Simulation summary

cubic lead titanate (space group Pm-3m) | r²SCAN+rVV10 | heat of formation: -2.59 eV per atom; vs measured: PbTiO3 (P4mm): formation enthalpy = -1194 kJ/mol (298 K, Kubaschewski's thermochemical tables)
Ca$_{3}$PCl$_{3}$ (space group Pm-3m) | r2SCAN meta-GGA | heat of formation: -2.30 eV per atom
molybdenum mononitride (space group I4/mmm) | DFT-LDA | heat of formation: -0.69 eV per atom; vs measured: MoN (phase not stated): formation enthalpy = -17 kcal/mol, or -0.369 eV/atom
BiGeSbTe4 (space group I-4m2) | GGA-PBE | heat of formation: -0.03 eV per atom
ScInGa2O6 (space group R3) | SevenNet-0 (machine-learned potential) | heat of formation: -2.19 eV per atom
tin carbide (space group P6$_{3}$mc) | vdW-DF2 (remark: doubtful: it includes the strain energy of another functional's geometry) | heat of formation: 0.93 eV per atom
Ti$_{8}$C$_{5}$ (space group R-3m) | WC (remark: doubtful: it includes the strain energy of another functional's geometry) | heat of formation: -0.84 eV per atom
Hf2SrBaO6 (space group Cmmm) | GGA-PBE | heat of formation: -3.31 eV per atom
Sc$_{2}$TiO$_{5}$ (space group Cmc2$_{1}$) | GGA-PBEsol | heat of formation: -3.48 eV per atom
Co$_{2}$NiSi$_{6}$ (space group P-3m1) | vdW-DF-cx | heat of formation: -0.47 eV per atom
AgCuCl$_{2}$ (space group R-3m) | PBE+D3 (remark: doubtful: it includes the strain energy of another functional's geometry) | heat of formation: -0.42 eV per atom
L12 FeCu$_{3}$ | optB88-vdW (remark: not the ground state) | heat of formation: 0.23 eV per atom
Bi$_{2}$SbTe$_{3}$ (space group P-3m1) | rev-vdW-DF2 | heat of formation: -0.04 eV per atom
MoTi$_{2}$Cr$_{2}$N$_{5}$ (space group R3m) | GGA-PBEsol (remark: doubtful: it includes the strain energy of another functional's geometry) | heat of formation: -1.28 eV per atom
Cs$_{2}$CoSe$_{2}$ (space group Ibam) | GGA-PBE (remark: not the ground state; doubtful: it includes the strain energy of another functional's geometry) | heat of formation: -0.83 eV per atom
GaIn$_{3}$PSb$_{2}$As (space group Pm) | GGA-PBEsol | heat of formation: -0.13 eV per atom
Ti$_{2}$CSi (space group Pmmn) | MACE-MPA-0 (machine-learned potential) | heat of formation: -0.59 eV per atom
TiReS4 (space group P-6m2) | r²SCAN+D3(BJ) | heat of formation: -0.95 eV per atom
calcium carbide (space group I4/mmm) | DFT-LDA | heat of formation: 0.10 eV per atom; vs measured: formation enthalpy = -0.207 eV/atom (C11, 298 K)
ZrP2S6 (space group Fdd2) | r2SCAN meta-GGA | heat of formation: -0.83 eV per atom
ferroelectric lithium niobate, started as Cc | GGA-PBEsol | heat of formation: -2.68 eV per atom; vs measured: formation enthalpy = -1365.2 kJ/mol (hexagonal, 298 K)
Ga2SbI (space group P3m1) | rVV10 | heat of formation: -0.20 eV per atom
Hf4Co7Ge6 (space group Im-3m) | SevenNet-0 (machine-learned potential) | heat of formation: -0.62 eV per atom
TiMoSi$_{4}$ (space group P2$_{1}$/m) | GGA-PBEsol | heat of formation: -0.44 eV per atom
MnSSe (space group P2/m) | DFT-LDA (remark: doubtful: it includes the strain energy of another functional's geometry) | heat of formation: -0.49 eV per atom
B1 silver bromide, started as P21/m | r²SCAN+D3(BJ)+SOC | heat of formation: -0.57 eV per atom; vs measured: formation enthalpy = -99.5 kJ/mol, or -0.516 eV/atom (298 K)
MoCrAlC (space group P6$_{3}$mc) | GGA-PBE (remark: doubtful: it includes the strain energy of another functional's geometry) | heat of formation: -0.19 eV per atom
AlB$_{3}$N$_{4}$ (space group Pmm2) | rev-vdW-DF2 | heat of formation: -0.93 eV per atom
CuAu-ordered InGaSb$_{2}$ | MACE-MPA-0 (machine-learned potential) | heat of formation: -0.13 eV per atom
VOF3 (space group P-421m) | SCAN (remark: doubtful: it includes the strain energy of another functional's geometry) | heat of formation: -2.85 eV per atom
GaAl$_{2}$P$_{2}$As (space group P3m1) | PET-OMAD-S (machine-learned potential) | heat of formation: -0.47 eV per atom
KScHf2O6 (space group Pmm2) | GGA-PBE | heat of formation: -3.13 eV per atom